DFT results

With PBEsol+U, on the crystal relaxed again in that, with a U of 3.9 eV on Mn, we obtain for Mn3O4 in I41/amd (remark: the highest polar mode's) a transverse optical phonon frequency at the Γ point of 591 cm^-1.
Calculations on GdFeO3 in Pnma with AM05 yield a cell parameter a of 5.556 Å, a cell length b of 7.472 Å and a lattice constant c of 5.208 Å. As measured, it has a = 5.609, b = 7.669, c = 5.349 Å (diffraction, on the paper's own axes).
Calculations on Ba6Al4(B6O13)(B6O14)(BO3)2 in P-1 with HSE06+D3 yield a V/N of 12.3 Å3/atom. When it is measured, the volume is 12.44 Å³/atom (290 K, diffraction).
With DFT (r2SCAN), we obtain for Cr2N in P-31m a cell parameter a of 4.852 Å and a lattice constant c of 4.534 Å. Experimentally, it has a = 4.8, c = 4.47 Å (ε, hexagonal).
Calculations on nickel sulfate in Cmcm with B3LYP (remark: in its own antiferromagnetic order) yield a magnetic moment per atom of 0.00 Bohr magnetons per atom.
Calculations on B20 cobalt monosilicide with vdW-DF3-opt2 yield an isotropic shear modulus of 118 GPa, an isotropic Young's modulus of 300 GPa, a Poisson coefficient ν in the isotropic approximation of 0.277, a C11 of 374 GPa, a C12 of 150 GPa and a C13 of 150 GPa. In the lab, CoSi (P213) shows a C11 of 354.3 GPa (single crystal, 6.5 K, sound velocities) and a C12 of 131.3 GPa (single crystal, 300 K).
Calculations on Nd10OSe14 in I4_1/acd with MS2 (remark: 4f levels left out) yield a calculated band gap Eg of 1.61 eV.
With hybrid DFT (HSE06), we obtain for nitinol austenite a cell parameter a of 3.023 Å. Experimentally, TiNi (Pm-3m) has a = 3.013 Å (CsCl type (B2)).
Calculations on NiWO4 in P2/c (on the r2SCAN+U structure) with B3LYP yield a calculated band gap Eg of 4.05 eV. In the lab, NiWO4 (P2/c) shows a band gap of 2.97 eV (wolframite).
Calculations on lithium hydroxide in P4/nmm with HSEsol yield a V/N of 8.8 Å3/atom. When it is measured, the volume is 9.08 Å³/atom (diffraction).
Calculations on Li2Pt3B in P4_332 with DFT (r2SCAN) yield a formation energy per atom of -0.60 eV/atom.
With BEEF-vdW, we obtain for hübnerite (manganese tungstate) (remark: without LO-TO splitting) a highest-frequency Γ mode without LO–TO splitting of 815 cm^-1. In experiments on it, the highest zone-centre phonon is 885 cm⁻¹ (wolframite, highest Raman-active mode (Ag); infrared modes not listed, Raman spectroscopy).